| compound | symmetry | case | theory | result | lab value |
|---|---|---|---|---|---|
| Nd2O2I | I4/mmm | - | DFT-r2SCAN | D_calc 6.82 g/cc; energy relative to competing phases 43 meV/atom | - |
| CsNaFe2O4 | Pc | - | DFT-r2SCAN | maximum on-site magnetic moment 3.51 μ_B; J_s 0.00 T; lowest energy among non-FM spin configurations, referenced to FM -451 meV per magnetic atom | - |
| CmTiTa3C5 | R3m | - | DFT-r2SCAN | shear modulus 192.5 GPa; modulus of elasticity in tension 464 GPa | - |
| Y2MgPd2 | P4/mbm | - | DFT-r2SCAN | calculated VBM–CBM gap 0.00 eV | - |
| LaGdIr6B4 | P6/mmm | - | DFT-r2SCAN | maximum on-site magnetic moment 7.04 μ_B; J_s 0.50 T; modulus of the electron spin polarization P(E_F) 2 %; lowest energy among non-FM spin configurations, referenced to FM 0.0 meV per magnetic atom | - |
| LiCr2F6 | Pc | - | r²SCAN+U | D_calc 3.67 g/cc | - |
| Os2VGa | Fm-3m | - | DFT-PBE | formation energy per atom -0.21 eV per atom | - |
| CuMnF4 | I41md | - | r²SCAN+U | maximum on-site magnetic moment 4.24 μ_B; J_s 0.62 T | - |
| Hf3As4P2S6 | C2/m | - | r²SCAN+rVV10 | volume per atom 23.4 Å³ per atom | - |
| Ag2BiO4 | I4_1/a | - | DFT-PBE | formation energy per atom -0.48 eV per atom | - |
| Li2YSi2 | P4/mmm | - | DFT-PBE | D_calc 2.86 g/cc; cohesive energy (E_coh) 3.74 eV per atom; density of states at the Fermi energy 0.46 per eV per atom | - |
| Ni4CuAl3 | R-3m | - | DFT-PBE | volume per atom 11.9 Å³ per atom | - |
| InAl3Se5 | R32 | - | HSEsol | volume per atom 26.0 Å³ per atom | - |
| Ca3CrN3 | Cmcm | - | DFT-PBE | volume per atom 15.6 Å³ per atom | volume 15.72 Å³/atom (diffraction) |
| LiCaC2N | Cm | - | DFT-r2SCAN | calculated VBM–CBM gap 2.59 eV | - |
| Pt5Sn | P-3m1 | - | DFT-PBE | formation energy per atom -0.22 eV per atom | - |
| HfOBr2 | P6_3/mmc | - | DFT-HSE06 | calculated VBM–CBM gap 3.48 eV | - |
| Li2AgF4 | I4/mmm | - | DFT-r2SCAN | D_calc 2.75 g/cc; energy relative to competing phases 104 meV/atom; cohesive energy (E_coh) 3.64 eV per atom | - |
| ordered GeTe0.25Se0.75 | P3m1 | - | r²SCAN+D4 | calculated VBM–CBM gap 0.08 eV | - |
| Fe2Ga9 | I4/mmm | - | DFT-r2SCAN | magnetic moment per atom 0.00 μB per atom | - |
| BiBO3 | R3m | - | HSE06+D3 | volume per atom 12.0 Å³ per atom | BiBO3 (P21/c): volume 13.07 Å³/atom (diffraction) |
| Mn2BeB2 | Immm | double counting: fixed, kelvin: 600 | PBEsol+DMFT at 600 K with a fixed double counting, paramagnetic | DMFT spectral gap in the paramagnetic state 0.0 eV; mass enhancement m*/m from DFT+DMFT 2.5; electronic specific heat coefficient γ per formula unit from dynamical mean-field theory 37.7 mJ/(mol K²); maximum persistent local moment μ_loc (one Cartesian component, paramagnetic DMFT) 1.0 μ_B; maximum instantaneous local moment along a single axis (DMFT) 2.13 μ_B | - |
| LiPd2F5 | Cc | - | DFT-r2SCAN | D_calc 5.18 g/cc; energy relative to competing phases 26 meV/atom; cohesive energy (E_coh) 3.60 eV per atom | - |
| Al2O3 | Cmc2_1 | - | DFT-r2SCAN | shear modulus 48 GPa; modulus of elasticity in tension 123 GPa | Al2O3 (R-3c): shear modulus 160 GPa (typical, >99% Al2O3 sintered ceramic); Al2O3 (phase not stated): Young's modulus 380 GPa (fibre) |